First-principles data

According to DFT-r2SCAN, Ca2BN2Cl (space group Pnma) has a heat of formation of -1.76 eV per atom. Experiment gives HfRu (Pm-3m) a formation enthalpy of -183.6 kJ/mol (calorimetry). At the DFT-r2SCAN level, B2 HfRu shows a heat of formation of -0.86 eV per atom. At the r2SCAN+rVV10 level, CdGa4Sb4S (space group R3m) shows a heat of formation of -0.31 eV per atom. At the r2SCAN+rVV10 level, AgHg2InSe4 (space group Cm) shows a heat of formation of -0.35 eV per atom. When VB2 (P6/mmm) is measured, the formation enthalpy is -48.7 kcal/mol (298 K). According to DFT-r2SCAN, hexagonal vanadium diboride has a heat of formation of -0.77 eV per atom. At the DFT-r2SCAN level, Rb3GaO3 (space group C2/m) shows a heat of formation of -1.72 eV per atom. At the DFT-r2SCAN level, RbLi2(BH4)3 (space group P6_222) shows a heat of formation of -0.40 eV per atom. At the r2SCAN+U level, NiGaO3 (space group P-1) shows a heat of formation of -1.50 eV per atom. At the DFT-r2SCAN level, ordered Hf0.8Ti0.2C (space group I4/m) shows a heat of formation of -1.03 eV per atom. At the DFT-r2SCAN level, Sr4Al6MoO16 (space group I-4m2) shows a heat of formation of -3.19 eV per atom. According to DFT-r2SCAN, BeCdGe2As4 (space group I-4) has a heat of formation of -0.16 eV per atom. At the DFT-r2SCAN level, GaCrSe3 (space group Pnma) shows a heat of formation of -0.80 eV per atom. At the r2SCAN+U level, fredrikssonite (Mg2MnO2(BO3)) shows a heat of formation of -2.74 eV per atom. At the DFT-r2SCAN level, ordered PbZr0.4Ti0.6O3 (space group Pmm2) shows a heat of formation of -2.60 eV per atom. According to DFT-r2SCAN, Dy2Be2GeO7 (space group P-42_1m) has a heat of formation of -3.15 eV per atom. At the DFT-r2SCAN level, Ag3SbF12 (space group P-1) shows a heat of formation of -1.73 eV per atom.